[PBEsol] monoclinic NbO8Sc2Ta (#3): formation energy = -3.24 eV per atom
[PBEsol] monoclinic H2KO3PSe (#8) (remark: without LO-TO splitting): top zone-centre optical mode = 2296 cm-1
[r2SCAN] S2W, freestanding sheet, +0.75% biaxial strain in its plane: lowest zone-centre optic mode frequency (negative when imaginary) = 291.2 cm-1
[PBE] CPbTi2 MAX phase, +0.75% biaxial strain in the (0001) plane: density of states within about 0.2 eV of the Fermi energy = 0.540 states/eV per atom
[revTPSS] rutile O2V (#136): net magnetic moment μ = 0.33 μ_B/atom
[MACE-MPA-0 (machine-learned potential)] monoclinic Nb3S8V3 (#6), +1.2% biaxial strain in the (100) plane: ΔE vs. the undeformed cell = 2.475 meV per atom, average in-plane stress (σ_xx + σ_yy)/2 (tensile > 0) = 1.765 GPa
[MS2] Ga2AlP3 (Cc) (remark: doubtful: it includes the strain energy of another functional's geometry): ΔE relative to the Imm2 configuration = 0.032 meV per atom
[PBEsol] bcc W: elastic constant C44 = 155.9 GPa, Poisson's ratio (Hill) = 0.288, longitudinal wave velocity of the polycrystalline aggregate = 5.268 km/s, transverse wave speed c_T in a polycrystalline solid = 2.876 km/s, Debye characteristic temperature from elastic data = 381.7 K [lab value: C44 151 GPa (bcc, single crystal, 298 K), Poisson's ratio 0.27 (polycrystal, 298 K), longitudinal speed of sound 5174 m/s, or 5.174 km/s, transverse speed of sound 2.89 km/s (ultrasonic), Debye temperature 405 K (calorimetric, low-temperature limit)]
[PBEsol] rhombohedral AgCrS2 (#160): unit cell dimension a = 3.475 Å, c-axis length = 19.99 Å, mass per unit volume = 5.338 g cm⁻³, average nearest-neighbor distance ⟨d_NN⟩ = 2.374 Å, minimum distance from S to its nearest neighbors = 2.354 Å, longest center-to-vertex distance in the S coordination polyhedron = 2.643 Å [lab value: a = 3.496, c = 20.53 Å (diffraction)]
[AM05] hexagonal AgLi2NbO4 (#187): density of states within about 0.2 eV of the Fermi energy = 0.186 states/eV per atom
[EAM (force field)] cubic Au7Pt (#225): bulk modulus B_0 = 167 GPa
[PBE] rhombohedral LiNiOS (#160): density of states within about 0.2 eV of the Fermi energy = 0.639 states/eV per atom, average Fermi velocity = 2.569 10⁵ m/s
[PBE] orthorhombic N2NbZr (#74): density of states within about 0.4 eV of the Fermi energy = 0.398 states/eV per atom
[PBEsol] TaSiCSn (P3m1), at 10 GPa: mean atomic volume = 15.4 Å3/atom
[r2SCAN] SiGe3O8 (C2): unit cell dimension a = 7.045 Å, cell length b = 7.041 Å, c-axis length = 7.024 Å, mass per unit volume = 3.564 g cm⁻³, average nearest-neighbor distance ⟨d_NN⟩ = 1.694 Å, cell angle beta (conventional cell) = 90.01 deg
[LDA] tetragonal Al2LuO6Y (#121), on the lattice of LaLuAl2O6: harmonic mean of the directional hole effective masses = 0.981 m₀
[PBEsol] orthorhombic HfO6Sr2Ti (#25), +2.25% uniaxial strain along [100]: electron band mass = 1.26 m₀
[r2SCAN] α-CW: bulk modulus B_0 = 399 GPa [lab value: bulk modulus 411.8 GPa (powder, synchrotron XRD in a diamond anvil cell to 50 GPa)]
[LDA] trigonal Bi2GeSb2Te7 (#156): mean atomic volume = 31.0 Å3/atom
[MACE-MPA-0+D3(BJ) (machine-learned potential)] W2Mo2S3Se5 (P3m1), -1% biaxial strain in the (0001) plane: ΔE vs. the undeformed cell = 3.197 meV per atom, average in-plane stress (σ_xx + σ_yy)/2 (tensile > 0) = -2.675 GPa
[SevenNet-l3i5 (machine-learned potential)] LaAuCdCu (F-43m): elastic constant C11 = 89.96 GPa, elastic constant C12 = 58.09 GPa, elastic constant C44 = -58.53 GPa
[PBE] LaYAlGaO6 (R3), -3% biaxial strain in the (0001) plane: unit cell dimension a = 5.293 Å, c-axis length = 13.49 Å, mass per unit volume = 6.401 g cm⁻³, average nearest-neighbor distance ⟨d_NN⟩ = 1.980 Å, minimum distance from La to its nearest neighbors = 2.359 Å, longest center-to-vertex distance in the La coordination polyhedron = 2.359 Å
[PBEsol] orthorhombic Ir3O8Ti (#65), +2% uniaxial strain along [001]: density of states within about 0.4 eV of the Fermi energy = 0.410 states/eV per atom, ΔE vs. the undeformed cell = 4.706 meV per atom, σ_uniaxial (tensile > 0) = 7.362 GPa
[PBEsol] Sb2Se3 (C2/m) (remark: doubtful: the gap is so narrow that the bands may be crossed or inverted): calculated VBM–CBM gap = 0.07 eV [lab value: Sb2Se3 (phase not stated): band gap 1.2 eV (direct, approximate value)]